Computed values

InVO4 (Cmcm) | PBE | atomic volume: 14.2 Å^3/atom [experiment: volume 13.53 Å³/atom (diffraction)]
LiMgTe2Tl (No. 119) | HSEsol | magnetic moment: 0.00 μ_B/atom